We ran TPSSh on Na2SnGeTe4 (space group Fmm2) and found that its calculated Eg^dir is 0.898 eV.

We ran DD-r²SCANH on Ta2O5 (space group Cmmm) (at 6 GPa) and found that its calculated Eg^dir is 5.070 eV. As measured, Ta2O5 (Amm2) at ambient pressure has a band gap of 4.0 eV (powder, diffuse reflectance).

We ran HSE06 on CsKNa2Te2 (space group P-3m1) and found that its calculated Eg^dir is 2.828 eV.

When monoclinic PoTeSe4 (space group P2/m) ([100]–[010] shear strain: +1.8%) is calculated with B3PW91, the calculated Eg^dir is 0.992 eV.

We ran TPSSh on cubic Rb3NbSe4 (space group I-43m) and found that its calculated Eg^dir is 2.560 eV.

When In4GaP4As (space group I-4m2) (at 1 GPa) is calculated with HISS, the calculated Eg^dir is 1.800 eV.

When rhombohedral Mg3Zn4O7 (space group R3m) ((0001) plane strained biaxially by +2%) is calculated with optB88-vdW, the calculated Eg^dir is 1.354 eV.

We ran HSE06 on wurtzite ZnO (space group P63mc) (+1.5% shear strain between [0001] and [11-20]) and found that its calculated Eg^dir is 2.489 eV. Experimentally, unstrained ZnO (P63mc) has a band gap of 3.37 eV (powder, 10 K, photoluminescence).